## triclinic SnGe2SiO8 [No. 2]
CHGNet 0.3.0 (machine-learned potential) results
volume: 10 Å3/atom

## PbGe9 [R3m]
GFN1-xTB (tight binding) results
volume: 26 Å3/atom

## tetragonal InTe [I4/mcm]
optB88-vdW results
volume: 34 Å3/atom
measured: InTe (Fm-3m): volume = 29.22 Å³/atom (diffraction)

## hexagonal In2GaAlO6 [No. 187], -0.5% isotropic strain within the (0001) plane
GGA-PBE results
volume: 12 Å3/atom

## trigonal Cd6S3Se2Te [No. 156]
Stillinger-Weber (force field) results
volume: 27 Å3/atom

## cubic K2MgGeO4 [No. 216]
GGA-PBE results
volume: 19 Å3/atom

## TiPt2NiSi4 [Pm]
GGA-PBE results
volume: 15 Å3/atom

## orthorhombic IrAgCu [No. 44], P = 3 GPa
GGA-PBEsol results
volume: 14 Å3/atom

## Zr2CN [Pmmn]
GGA-PBEsol results
volume: 12 Å3/atom

## hexagonal WMoO4 [No. 187], under uniaxial strain of -1% in the [1-100] direction
PBE+D3(BJ) results
volume: 11 Å3/atom

## trigonal B3NPAs [No. 156]
r²SCAN results
volume: 10 Å3/atom

## KLaSnNbO6 [F-43m], at 2.5 GPa
PET-OMat-S (machine-learned potential) results
volume: 14 Å3/atom

## tetragonal BaMnZn2 [No. 123], collinear AFM, moments changing sign from one (001) plane to the next
GGA-PBE results
volume: 22 Å3/atom

## tetragonal BaTaAsO2 [No. 123]
GGA-PBEsol results
volume: 18 Å3/atom

## GeSiO4 [C2], at 3 GPa
rigid-ion Morse (force field) results
volume: 15 Å3/atom

## alpha-quartz SiO2 [P3221]
rev-vdW-DF2 results
volume: 12 Å3/atom
measured: volume = 12.56 Å³/atom (diffraction)

## rutile stannic oxide, P = 12 GPa
rigid-ion Morse (force field) results
volume: 11 Å3/atom
measured: SnO2 (P42/mnm) at ambient pressure: volume = 11.97 Å³/atom (diffraction)

## tetragonal GdCo9Si4 [No. 140]
PBE+U results
volume: 12 Å3/atom

## tetragonal Mn2CoPd [No. 123], under uniaxial strain of +2% in the [001] direction
GGA-PBEsol results
volume: 13 Å3/atom

## SnSiO4 [C2], -1.5% biaxial strain in the (100) plane
SevenNet-0 (machine-learned potential) results
volume: 18 Å3/atom

## orthorhombic PdNiGe2 [No. 26], under uniaxial strain of -2.25% in the [010] direction
GGA-PBEsol results
volume: 14 Å3/atom

## CsCl-type RuSi [Pm-3m]
MACE-MPA-0 (machine-learned potential) results
volume: 13 Å3/atom

## ScIn2BN4 [P3m1]
r²SCAN+SOC results
volume: 13 Å3/atom

## rock-salt cadmium(II) telluride
PET-MAD-S 1.6 (machine-learned potential) results
volume: 28 Å3/atom
measured: CdTe (F-43m): volume = 34.01 Å³/atom (diffraction)